Compound	Space group	Case	Functional	Remark	Result	experiment
Hf2WC2N	Imm2	-	LDA (VWN)	-	electronic DOS in a window of about ±0.2 eV centered on the Fermi energy 0.318 states/eV per atom	-
intermetallic BaIrPb	P4/nmm	2 GPa	GGA-PBEsol	-	electronic DOS in a window of about ±0.2 eV centered on the Fermi energy 0.701 states/eV per atom	-
InAlSe2	I-42d	at 0.5 GPa	HSE	-	volume per atom 27.6 Å^3/atom	-
yttrium cobalt copper sulfide (Y4CoCuS2)	Amm2	+1.5% (001) biaxial strain	WC	-	volume per atom 20.8 Å^3/atom	-
BaO6SrTaY	I-4	-	HSE06+BSE	-	electron–hole binding energy of the lowest direct excitonic state 0.893 eV; lowest bright exciton energy 4.748 eV; BSE refractive index at 589 nm 2.110	-
intermetallic Fe7Al	Fm-3m	-	r²SCAN	doubtful	ΔE_f -0.03 eV atom⁻¹	-
yttrium chromium aluminum oxide (Y2CrAlO6)	P4/mmm	-	M05-2X	not the ground state	theoretical E_gap 7.11 eV	-
Co3O8P2	Cmce	-	r²SCAN	-	magnetic moment per atom 0.69 μB per atom	-
scandium silver sulfide (ScAgS2)	P3m1	-	r²SCAN	-	Debye temperature derived from elastic moduli 266.9 K	-
cesium tantalum iodide (Cs2TaI6)	P-3m1	-	MACE-MPA-0 (machine-learned potential)	-	volume per atom 46.9 Å^3/atom	-
CdHgSeTe	P3m1	uniaxially strained by +2.4% along [1-100]	Stillinger-Weber (force field)	-	strain energy 2.995 meV/atom; uniaxial stress (tension positive) 1.305 GPa	-
LaSr3Pd	I4mm	-	PET-MAD-S 1.6 (machine-learned potential)	-	lowest optical phonon frequency at Γ (imaginary shown as negative) 40.14 cm⁻¹	-
yttrium silver tin sulfide (YAgSn2S4)	P2/m	-	GGA-PBEsol	-	ΔE_f -0.84 eV atom⁻¹	-
Ga2AlB2N5	R3m	at 9 GPa	HSE	-	theoretical direct gap E_g,dir 4.879 eV	-
ordered Hf0.5Zr0.5O2	Cmmm	-	BEEF-vdW	-	compression modulus 200 GPa	-
vanadium ruthenium palladium silicide (VRuPdSi3)	Pmm2	at the lattice parameters of VRuCoSi3	r2SCAN+rVV10	-	electronic DOS in a window of about ±0.2 eV centered on the Fermi energy 0.413 states/eV per atom	-
Os2Au5Si	Pbam	-	LDA	doubtful: it includes the strain energy of another functional's geometry	ΔE_f 0.33 eV atom⁻¹	-
C10H10FeN4O10	P-1	-	HSE	-	magnetic moment per atom 0.11 μB per atom	-
LiSb3O4Br2	Amm2	+1% biaxial strain in the (100) plane	r²SCAN	-	directionally averaged hole effective mass (harmonic mean) 0.960 m_e; strain energy 1.383 meV/atom; average in-plane normal stress (+ tensile, − compressive) 1.218 GPa	-
ordered Cd0.5Zn0.5Se	P3m1	-3.6% (0001) biaxial strain, out-of-plane dimension fixed	HSE	-	theoretical E_gap 1.56 eV	unstrained Cd0.5Zn0.5Se (alloy, F-43m): band gap = 2.1 eV (experimental value quoted from Adachi's 2009 compilation)
hafnium iridium vanadium oxide (HfIr2VO8)	C222	-	LDA	-	electronic DOS in a window of about ±0.4 eV centered on the Fermi energy 0.515 states/eV per atom	-
Ge6Si5C3	Cm	-	GGA-PBEsol	-	volume per atom 16.6 Å^3/atom	-
IrTl2BiO8	Cmmm	-	AM05	-	magnetic moment per atom 0.10 μB per atom	-
intermetallic Rh2ZnPdBi8	Cmmm	-	HSE	doubtful: it includes the strain energy of another functional's geometry	total energy with respect to the I4/mmm-ordered phase 4.533 meV/atom	-
intermetallic IrNi3Cu2	P-3m1	-	HSEsol	-	magnetic moment per atom 0.64 μB per atom	-
CGa2GeNb4	P-3m1	-	r²SCAN	-	ΔE_f -0.38 eV atom⁻¹	-
TaW6Co	P4/mmm	-	BLYP	doubtful: it includes the strain energy of another functional's geometry	ΔE_f 0.11 eV atom⁻¹	-
magnesium tin selenide (Mg4SnSe5)	R-3m	-	GGA-PBEsol	-	effective mass of electrons 0.27 m_e	-
O6P4S	P21/c	-	r2SCAN+rVV10	-	directionally averaged hole effective mass (harmonic mean) 1.008 m_e	-
Cu2InGaS4	I-42m	at 3 GPa	HSE	-	relative volume change -4.247 %	-
C2Hf3ScSe2	P3m1	at the lattice parameters of ScHf3C2S2	mBEEF	-	electronic DOS in a window of about ±0.2 eV centered on the Fermi energy 0.297 states/eV per atom	-
C8H28F6N2O4V2	P-1	at 1 GPa	rVV10	-	lowest optical phonon frequency at Γ (imaginary shown as negative) 46.33 cm⁻¹	-